1. AlGa2N3 in No. 156, (11-20) slab, 6.3 Å film: PBEsol average distance from each atom to its closest neighbor 1.858 Å, film thickness t from the outermost nuclear positions 4.868 Å, smallest interatomic separation 1.797 Å
2. CuLiO in No. 139, (110) slab, 12.0 Å film: PBE average distance from each atom to its closest neighbor 1.895 Å, film thickness t from the outermost nuclear positions 10.08 Å, smallest interatomic separation 1.847 Å
3. ZnCuSe2 in No. 160: PBE+D3(BJ) DOS within ~0.2 eV of E_F 0.473 states/eV per atom, ⟨v_F⟩ 4.585 10⁵ m/s
4. ZrSe in No. 194: PBE DOS within ~0.4 eV of E_F 0.418 states/eV per atom
5. Cs4SnTe4 in P-43m: PET-OMAD-S (machine-learned potential) B_0 9 GPa
6. Ru2Si in No. 62, (001) slab, 14.8 Å film: optB86b-vdW work function φ 4.82 eV
7. TiSiC2 in No. 156, (11-20) slab, 8.1 Å film: PBEsol valence band maximum below the vacuum level 4.38 eV
8. 2H-tantalum(IV) sulfide in No. 194: r2SCAN+D3(BJ) DOS within ~0.2 eV of E_F 0.759 states/eV per atom
9. HfZr2Se6 in P-3m1, Nb substituting for Zr, 25% Nb: r2SCAN (remark: doubtful: the moment doesn't fit the electron count, so bands are partly filled on this k-mesh) net spin magnetic moment per cell 0.795 μB, maximum site-projected spin moment 0.618 μB
10. SnGeSe2 in No. 160: PBE cell length a 4.116 Å, cell parameter along the c axis 20.98 Å, ρ 5.653 g/cm³, average distance from each atom to its closest neighbor 2.798 Å, smallest interatomic separation 2.733 Å
11. Cd2CaP2 in No. 164, (11-20) slab, 4.3 Å film: PBE+D3 (remark: doubtful: it includes the strain energy of another functional's geometry) surface energy per unit area 0.95 J/m²
12. rock-salt holmium monobismuthide: PBE+U DOS within ~0.2 eV of E_F 1.525 states/eV per atom, ⟨v_F⟩ 1.440 10⁵ m/s, spin polarization P close to the Fermi level -78.15 %, maximum site-projected spin moment 3.725 μB [measured: ordered moment = 10.3 μB (for Ho, give or take 0.6, at a low temperature, by neutron diffraction, on a single crystal)]